DFT results

- ZrMoSe4, two-dimensional crystal: HSE06 theoretical band-gap energy 0.00 eV
- CsGaRe2O6 (P4/mmm, #123): MACE-MPA-0 (machine-learned potential) min. optical phonon freq. at Γ (imag. as negative) 83.86 cm⁻¹
- ordered Li2HgSi0.5Ge0.5O4 (Pm, #6): r2SCAN effective mass of electrons 0.36 m_0
- TiNbRu4Al2 (P4/mmm, #123), biaxial ε∥ = -1%, (001) plane: r2SCAN unit-cell parameter a 4.273 Å, length of lattice vector c 6.158 Å, density 8.846 g/cc, average distance from each atom to its closest neighbor 2.629 Å, shortest center-to-vertex distance in the Al coordination polyhedron 2.625 Å, maximum first-shell bond length around aluminum 2.642 Å
- LaScO3 (R-3c, #167): r2SCAN directionally averaged hole effective mass (harmonic mean) 0.865 m_0
- SnI4 (P-43m): rev-vdW-DF2 theoretical band-gap energy 0.58 eV [experiment: SnI4 (Pa-3): optical gap = 2.6 eV (film, UV-vis absorption)]
- InSc3O6 (Cm, #8): PBE V/N 12.7 Å³ per atom
- CrGaS2Cl2, sheet, on the lattice of CrGaS2Br2: HSE06 (remark: doubtful) CBM depth below vacuum 5.36 eV